Calculated properties

1. PbTi2O6 (C2/m): py-sc-fermi, on r2SCAN's energies with HSE06's band edges (remark: or less) log10 of the free holes per cm³ at 300 K 0.00
2. Sc36Co13In5 (C2/m): r2SCAN meta-GGA shear modulus 40 GPa, Young's modulus 101 GPa
3. monoclinic CaMg₁₁Al (C2/m, #12): revTPSS formation energy -0.02 eV per atom
4. triclinic Al₉Sb₈N (P1, #1): r2SCAN meta-GGA formation energy -0.27 eV per atom
5. tetragonal SrPr₄Sn₁₅ (P4/mmm, #123), interstitial chlorine atom (Clᵢ): r2SCAN meta-GGA (remark: with one Sn atom pushed out of its site) volume that one added Cl atom takes up 58.9 Å³
6. tetragonal Y₅CS₄ (I4/m, #87): GGA-PBEsol density 4.95 g/cm³, energy above competing phases 18 meV/atom, states at Fermi level 0.35 per eV per atom
7. monoclinic BiGe₃Te₆ (P2₁/m, #11), (102̄) surface plane: r2SCAN+rVV10 (remark: perhaps lowered by a distortion) surface energy 0.25 J/m²
8. defect chalcopyrite zinc aluminum telluride, (101) surface plane: r2SCAN meta-GGA (remark: may be polar) surface energy 0.39 J/m²
9. corundum-type Mg₄Ta₂O₉, (0001) surface plane: the study of adsorption in HSE06 (starting from r2SCAN's structures) adsorption energy of CO by HSE06 -0.30 eV, adsorption energy of H2O by HSE06 -0.87 eV, adsorption energy of CO less that of H2O by HSE06 0.58 eV
10. chalcopyrite CuInS2 (I-42d): HSE06 hybrid DFT volume 21.5 Å³ per atom [measured: volume = 21.04 Å³/atom (diffraction)]
11. HoAuIn (P-62m): GGA-PBEsol shear modulus 43 GPa, Young's modulus 112 GPa
12. monoclinic Bi₂Ge₂O₇ (C2/m, #12): a search for hops corrected in HSE06 (with a learned potential, which alone relaxed some or all structures) (remark: here with no correction for the supercell's size) migration barrier for interstitial Cu along the easiest path, by HSE06 0.431 eV
13. tetragonal Cs₃W₂N₅ (I4₁, #80), (120) surface plane: r2SCAN meta-GGA surface energy 0.94 J/m²
14. trigonal HfSeS (P3m1, #156): r2SCAN+D4 step in the vacuum level across a free layer 0.06 eV
15. orthorhombic YNi₄Pt (Cmmm, #65), (221) surface plane: r2SCAN meta-GGA work function 3.99 eV
16. trigonal MgMnTe₂ (P3̄m1, #164): HSEsol calculated least direct gap 2.18 eV, density 5.55 g/cm³, energy above competing phases 20 meV/atom
17. Ta2NiRh5 (Pbam): the RPA on formation and cohesion (on r2SCAN's orbitals) formation energy by the RPA -0.58 eV per atom, cohesive energy by the RPA 6.66 eV per atom
18. tetragonal Ti₂Pd₅Ag₄Pb (P4/mmm, #123): r2SCAN meta-GGA shear modulus 40 GPa, Young's modulus 108 GPa
19. rhombohedral ZnGaPS (R3m, #160), copper substituting for zinc (Cu_Zn): the study of a defect (r2SCAN, against HSE06's band edges, with one trapped carrier's self-interaction removed) defect's formation energy in mid-gap, under the growth that favours it -0.11 eV
20. tetragonal ordered Ga₀.₅Al₀.₅Sb (I4̄2d, #122), (110) surface plane: r2SCAN+rVV10 semilocal ionisation energy 4.85 eV, semilocal electron affinity 3.75 eV
21. tetragonal Al₂MoO₆ (P4₂/mnm, #136): PBE0 calculated band gap 3.11 eV
22. trigonal barium cadmium niobate (P3̄m1, #164): r2SCAN meta-GGA formation energy -2.97 eV per atom
23. orthorhombic gallium tantalate (Pnc2, #30): r2SCAN meta-GGA bulk modulus 215 GPa
24. orthorhombic GdCo₂Ni₂B (Cmmm, #65): r2SCAN meta-GGA formation energy -0.30 eV per atom